Sm2Hf2O7 in Fd-3m, #227
functional: B3LYP+D3(BJ)-ATM
net magnetization: 0.91 μ_B/atom

Fe7NiB4 in Amm2, #38, P = 10 GPa
functional: r2SCAN
net magnetization: 1.32 μ_B/atom

MgFe2B2 in I4/mmm, on the lattice of LuFe2B2
functional: PBE
net magnetization: 0.53 μ_B/atom

TiLuO3 in P3m1, #156, P = 5 GPa
functional: r2SCAN
net magnetization: 0.20 μ_B/atom

Ba2SrCr2O7 in I4/mmm
functional: PBE+U
net magnetization: 0.33 μ_B/atom

FeIr3 in Pm-3m
functional: optB88-vdW
remark: not the ground state
net magnetization: 0.78 μ_B/atom

L10 NiFe
functional: vdW-DF-C09
net magnetization: 1.64 μ_B/atom
experiment: NiFe (alloy, Fm-3m): saturation moment per atom = 1.64 μB (magnetic induction)

SmS in Fm-3m, #225, +2% axial strain in the [110] direction
functional: PBEsol
net magnetization: 2.93 μ_B/atom

Cu3Fe2VO6 in P-3m1
functional: PBE+U
net magnetization: 0.00 μ_B/atom

Zn2NiO3 in P-3m1, #164, ε_biax = -3% in the (0001) plane
functional: PBE
net magnetization: 0.00 μ_B/atom

MnBr2, free-standing 2D crystal, biaxially strained in plane by +1%
functional: LDA (VWN)
net magnetization: 1.67 μ_B/atom

BaSrVSnO6 in P3m1, #156
functional: PBEsol
net magnetization: 0.10 μ_B/atom

MoVS4 in P-6m2, #187
functional: PBEsol
net magnetization: 0.10 μ_B/atom

MgFeSn2H6 in Amm2, #38
functional: PBEsol
net magnetization: 0.14 μ_B/atom

FeZn3Ni3Ge in P4mm, #99
functional: PBE+rVV10L
net magnetization: 0.39 μ_B/atom

Fe3SO6 in R3, #146
functional: rSCAN
remark: doubtful: the smearing may have much effect on the result
net magnetization: 0.39 μ_B/atom

FePt2Ni in P4/mmm, #123
functional: PBEsol
net magnetization: 1.20 μ_B/atom

AlCo in Pm-3m, #221, in the unit cell of HfCo
functional: PBEsol
net magnetization: 0.18 μ_B/atom

Cu2ZnSnO4 in P-3m1, #164, -2.4% biaxial (0001) strain at constant perpendicular cell length
functional: PBE
remark: doubtful: the smearing may have much effect on the result
net magnetization: 0.00 μ_B/atom

NbWV2O8 in Cmm2, #35, ε_biax = +2.4% in the (100) plane
functional: PBEsol
net magnetization: 0.24 μ_B/atom

HgMnTe2 in R3m
functional: PBE
remark: not the ground state; doubtful: the smearing may have much effect on the result
net magnetization: 1.25 μ_B/atom

Bi2FeAlO6 in C2/m, #12, P = 8 GPa
functional: HSE03
remark: doubtful: the k-mesh, or the interpolation on it, may be too coarse
net magnetization: 0.19 μ_B/atom

Mg3LaMn4O12 in Im-3, #204
functional: r2SCAN
net magnetization: 0.65 μ_B/atom

VAl3O6 in R3, #146, -3% biaxial (0001) strain at constant perpendicular cell length
functional: PBEsol
net magnetization: 0.20 μ_B/atom